Computed values

Formula  Space group  Case  Functional  Remark  Result  measured
La8 N1 P3 S3  R-3m, #166  tellurium on the sulfur site (TeS), on 1 of 6 sublattice sites  BEEF-vdW  doubtful: it includes the strain energy of another functional's geometry  substitution energy E_sub 1.80 eV  -
scheelite-type strontium tungsten oxide  -  platinum on the tungsten site (PtW), with 25% platinum  DFT-r2SCAN  -  net μ_spin per cell 2 μ_B; maximum site-projected spin moment 0.576 μ_B  -
C1 Mo1 N1 Ti1  P-3m1, #164  zirconium on the titanium site (ZrTi) (next to 6 N), on 1 of 8 sublattice sites  PET-MAD-S 1.6 (machine-learned potential)  -  substitution energy E_sub 0.68 eV  -
Ag1 Pd4  R-3m, #166  (10-11)-oriented surface, film 9.5 angstroms in thickness  DFT-HSE06  -  WF 4.87 eV  -
Sc5Ge3  P63/mcm  Nb substituting for Sc (8-fold site), 5% Nb  vdW-DF3-opt1  -  mean density of states in a window of roughly ±0.4 eV centred on EF 0.718 states/eV per atom  -
ordered Sn0.25Ge0.75O2  C2/m, #12  neutral oxygen self-interstitial (O_{i}), 36-site supercell  DFT-HSE06  -  largest displacement of a host atom 0.694 angstrom  -
Cu3 Ni2 Pt1  R-3m, #166  -  EAM (force field)  -  single-crystal elastic constant C44 48.55 GPa; Hill-averaged Poisson ratio 0.337; aggregate compressional wave velocity VP 4.571 km s⁻¹; transverse acoustic velocity vT in polycrystalline form 2.266 km s⁻¹; Debye temperature from elastic constants 335.3 K  -
Ag1 Cu2 Sb1 Se4  I-42m, #121  gold on the silver site (AuAg), on 1 of 4 sublattice sites  DFT-HSE06  -  mean density of states in a window of roughly ±0.4 eV centred on EF 0.039 states/eV per atom  -
AuNbS3  Cmcm  neutral Au vacancy, 30-atom cell  DFT-r2SCAN  -  mean density of states in a window of roughly ±0.4 eV centred on EF 0.227 states/eV per atom  -
Al1 Cu2 Ga1 S2 Se2  C2, #5  silver on the copper site (AgCu) (site 2 of 2), on 1 of 10 sublattice sites  DFT-PBEsol  -  computed max. energy gap near EF 0.835 eV; computed energy gap between occupied and unoccupied states 0.835 eV  -
As2 In6 P3 Sb1  P1, #1  -  DFT-HSE06  -  computed max. energy gap near EF 0.654 eV; computed energy gap between occupied and unoccupied states 0.654 eV  -
Ag1 Au2 Cu1 Sn2  Cmme, #67  -  DFT-r2SCAN  -  lattice constant a 5.856 angstrom; lattice parameter b 13.29 angstrom; c-axis length 5.952 angstrom; D_calc 11.52 g/cm3; average nearest-neighbor distance 2.730 angstrom; min. internuclear distance 2.693 angstrom  -
Fe1 Nb1 Pd14  P4/mmm, #123  neutral vacancy on the palladium sublattice (VPd) (site 3 of 5), 32-atom supercell, elemental reference states  DFT-r2SCAN  -  energy of formation 1.64 eV  -
Ag2 Cu1 P1 Se4  I-4, #82  silicon on the phosphorus site (SiP), on 1 of 5 sublattice sites  DFT-HSE06  doubtful: it includes the strain energy of another functional's geometry  substitution energy E_sub -0.54 eV  -
As4 Ca3 Pd2  C2/m, #12  -  MACE-MPA-0 (machine-learned potential)  -  lowest q = 0 optical phonon frequency ν_opt (minus sign if imaginary) 53.77 1/cm  -
Ba3Au2Ge4  C2/m  (001) surface, 9.0 Å film  optB88-vdW  -  WF 3.37 eV  -
orthorhombic chromium monoboride  -  (1 0 0)-oriented surface, film 8.7 angstroms in thickness  optB86b-vdW  -  mean density of states in a window of roughly ±0.2 eV centred on EF 0.820 states/eV per atom  -
Ag1 In2 Na1 Te4  I-42m, #121  -  DFT-HSE06  -  V/N 36.0 Å³ per atom  -
Mg2 Sn5  P4/mbm, #127  (1 0 0)-oriented surface, film 15.6 angstroms in thickness  OFR2  -  mean density of states in a window of roughly ±0.2 eV centred on EF 0.434 states/eV per atom  -
Te6 V1 Zr2  -  neutral vacancy on the tellurium sublattice (v_{Te}) (next to 1 V and 2 Zr) in a sheet, 27-site supercell  DFT-PBEsol  doubtful  net μ_spin per cell 4.874 μ_B  -
Ti2SnN  -  (11-20) film, about 8 Å thick (on the ordered crystal's own axes), with Ge for the outermost Sn  DFT-PBEsol  -  WF 3.58 eV  -
S4 Se4 Ta1 W3  Imm2, #44  neutral antisite selenium on the sulfur sublattice (SeS) (next to 1 Ta and 2 W), 24-site supercell  HSE06+D3(BJ)  -  mean density of states in a window of roughly ±0.4 eV centred on EF 0.195 states/eV per atom  -
ditantalum pentoxide  Cmmm, #65  carbon on the oxygen site (CO) (site 1 of 3), on 1 of 20 sublattice sites  PBEsol+SOC  -  net μ_spin per cell 1.996 μ_B; maximum site-projected spin moment 0.691 μ_B; maximum absolute m_orb over all atomic sites 0.005 μ_B  -
Ag2 Ge1 S3  Cm, #8  -  DFT-PBEsol  -  V/N 21.6 Å³ per atom  Ag2 Ge1 S3 (Cmc21): volume 22.06 Å³/atom (diffraction)